Computed values

MACE-MPA-0 (machine-learned potential) gives Cu4PdNiSn2 [Pmm2] (-2% biaxial strain in the (001) plane) a mean atomic volume of 14 A^3/atom. DFT-PBEsol gives L10 CoPd a mean atomic volume of 13 A^3/atom. DFT-PBEsol predicts that La3LuO6 [P3m1] has a mean atomic volume of 15 A^3/atom. r2SCAN+SOC gives MgLi3 [P63/mmc] a mean atomic volume of 21 A^3/atom. SevenNet-l3i5 (machine-learned potential) predicts that HfTa2Fe [P4/mmm] has a mean atomic volume of 17 A^3/atom. DFT-PBEsol gives RbCuTiN2 [P-4m2] a mean atomic volume of 16 A^3/atom. DFT-PBEsol gives willemite-II Si3N4 a mean atomic volume of 10 A^3/atom. When Si3N4 (P63/m) is measured, the volume is 10.39 Å³/atom (200 K, diffraction). DFT-PBE predicts that Ge2CTe6 [C222] has a mean atomic volume of 42 A^3/atom. rVV10 gives W2Se3Te [Cm] a mean atomic volume of 23 A^3/atom. DFT-PBEsol gives Sr2PtTeO6 [C2/m] a mean atomic volume of 16 A^3/atom. DFT-PBE gives Pb8Cd2S5Te5 [Cm] (-2% uniaxial strain along [100]) a mean atomic volume of 31 A^3/atom. DFT (LDA) predicts that YbTe [Fm-3m] has a mean atomic volume of 28 A^3/atom. Experiment gives YbTe (Fm-3m) a volume of 32.31 Å³/atom (diffraction). DFT-PBEsol gives GeSi2N4 [P21/m] (+0.5% biaxial strain in the (010) plane) a mean atomic volume of 11 A^3/atom. DFT-PBEsol gives monoclinic TiO a mean atomic volume of 10 A^3/atom. Experiment gives it a volume of 10.80 Å³/atom (diffraction). PET-MAD-S 1.6 (machine-learned potential) gives β-tridymite SiO2 a mean atomic volume of 17 A^3/atom. In the lab, SiO2 (P63/mmc) shows a volume of 15.23 Å³/atom (diffraction). DFT-PBE predicts that InGa3N3Sb [Pmm2] has a mean atomic volume of 16 A^3/atom. DFT-PBEsol gives Ru3Ni [Pmmm] (at 5 GPa) a mean atomic volume of 12 A^3/atom. PET-OMat-S (machine-learned potential) gives Mg2PdAg [P4/mmm] a mean atomic volume of 17 A^3/atom. PBE+D3(BJ) gives Bi2S3 [Pnma] (-2% uniaxial strain along [010]) a mean atomic volume of 24 A^3/atom. Measurements on unstrained Bi2S3 (Pnma) find a volume of 25.35 Å³/atom (diffraction). MACE-MPA-0 (machine-learned potential) gives TiNb2N3 [Immm] (-2% uniaxial strain along [001]) a mean atomic volume of 10 A^3/atom. DFT-PBEsol predicts that Si3GeSn2 [Cm] has a mean atomic volume of 25 A^3/atom. PET-MAD-S 1.6 (machine-learned potential) gives CsKPtF6 [F-43m] (+2% uniaxial strain along [111]) a mean atomic volume of 19 A^3/atom. DFT (r2SCAN) predicts that HfTi7Si8 [Fmmm] (+1% biaxial strain in the (100) plane) has a mean atomic volume of 15 A^3/atom. PET-OMat-S+D3(BJ) (machine-learned potential) gives Ge3Si3N8 [P-6] (+1% biaxial strain in the (0001) plane) a mean atomic volume of 12 A^3/atom.